trigonal MoVS<sub>2</sub>Se<sub>2</sub> [P3m1, trigonal]
functional: rev-vdW-DF2
average volume per atom: 19 Å3/atom

diamond-cubic Ge [Fd-3m, cubic]
functional: GFN1-xTB (tight binding)
average volume per atom: 24 Å3/atom
observed: volume 22.64 Å³/atom (298 K, diffraction)

orthorhombic Cd<sub>4</sub>SSe<sub>2</sub>Te [Pmmm, orthorhombic]
functional: MACE-MPA-0 (machine-learned potential)
average volume per atom: 24 Å3/atom

tetragonal PbTiO3 [P4mm]
functional: PBE
average volume per atom: 14 Å3/atom
observed: volume 12.62 Å³/atom (298 K, diffraction)

Sn2Ge2S3Se4Te [P3m1], 4 + 4 superlattice
functional: rev-vdW-DF2
average volume per atom: 24 Å3/atom

monoclinic Na<sub>2</sub>Bi<sub>2</sub>S<sub>3</sub>Te [Cm, monoclinic]
functional: PET-OMat-S (machine-learned potential)
average volume per atom: 27 Å3/atom

trigonal RuRhNi<sub>2</sub> [P3m1, trigonal]
functional: PBEsol
average volume per atom: 12 Å3/atom

monoclinic Ga<sub>3</sub>SbPAs [Pm, monoclinic], 2 + 2 superlattice
functional: PBEsol
average volume per atom: 24 Å3/atom

trigonal SnSi<sub>3</sub> [P3m1, trigonal]
functional: r2SCAN+rVV10+SOC
average volume per atom: 23 Å3/atom

monoclinic ScVAlAs [Pm, monoclinic]
functional: PBEsol
average volume per atom: 16 Å3/atom

tetragonal Na<sub>2</sub>Ag<sub>2</sub>TeSe [P4/nmm, tetragonal], 2 + 2 superlattice
functional: SevenNet-0 (machine-learned potential)
average volume per atom: 24 Å3/atom

cubic RuCoZnSi [F-43m, cubic]
functional: PBEsol
average volume per atom: 12 Å3/atom

monoclinic MgZnSn<sub>2</sub>O<sub>6</sub> [Pm, monoclinic], 2 + 2 superlattice
functional: rigid-ion Morse (force field)
average volume per atom: 12 Å3/atom

orthorhombic ZrTiMo<sub>2</sub>N<sub>4</sub> [Pmm2, orthorhombic], 1 + 1 superlattice
functional: LDA
average volume per atom: 10 Å3/atom

hexagonal Ta<sub>3</sub>CN<sub>2</sub> [P-6m2, hexagonal]
functional: PBEsol
average volume per atom: 11 Å3/atom

hexagonal TaNb<sub>5</sub>C<sub>3</sub>N<sub>3</sub> [P-62m, hexagonal], 2 + 2 superlattice
functional: SevenNet-0 (machine-learned potential)
average volume per atom: 11 Å3/atom